Simulation summary

perovskite lanthanum lutetium oxide, +2% equibiaxial strain in (001), other strain components zero | ωB97X | computed band gap: 11.2 eV; vs experiment: LaLuO3 (Pnma): optical gap 5.6 eV (at an unstated temperature, on a single crystal)
Rh6ZnAgGa4 in I4/mmm | BEEF-vdW | computed band gap: 0.0 eV
GaAgZnCa in F-43m | DFT-PBEsol | computed band gap: 0.0 eV
Mn2F3I in Cm | r2SCAN+D3(BJ) (remark: not the ground state) | computed band gap: 2.9 eV
PdPtCa2 in Fm-3m | DFT-HSE06 | computed band gap: 0.0 eV
YPd2Sn in Fm-3m, at 5 GPa | HSEsol | computed band gap: 0.0 eV; vs experiment: YPd2Sn (Fm-3m) at ambient pressure: band gap 0 eV (a metal, no gap)
B3PAsSb in P3m1 | DFT-HSE06 | computed band gap: 1.1 eV
Sc2Ti4O11 in C2/m | DFT-PBEsol | computed band gap: 2.6 eV
BaSrAu2Sn in C2 | DFT-HSE06 | computed band gap: 0.0 eV
Y2O2Se in P-3m1, -2% uniaxial strain along [11-20] | DFT-HSE06 | computed band gap: 3.1 eV
V2NAs in P6_3/mmc | HISS+SOC (remark: doubtful: it relaxed to a cell whose proportions differ from the given one's by over 8%) | computed band gap: 0.0 eV
C2H6Zn in P2_1/c, at p = 2 GPa | r2SCAN+D3(BJ) | computed band gap: 4.5 eV
CdPb4S3Se2 in I4mm, +0.75% biaxial strain parallel to (110) | DFT-HSE06 | computed band gap: 0.8 eV
L10 iron platinum in P4/mmm, uniaxial strain ε = +1% along [100] | HSE12s | computed band gap: 0.0 eV
Cs3H2F in Immm, +1.5% biaxial strain parallel to (001) | DFT-HSE06 | computed band gap: 3.8 eV
ZrNiSi in I4/mmm | DFT-r2SCAN | computed band gap: 0.0 eV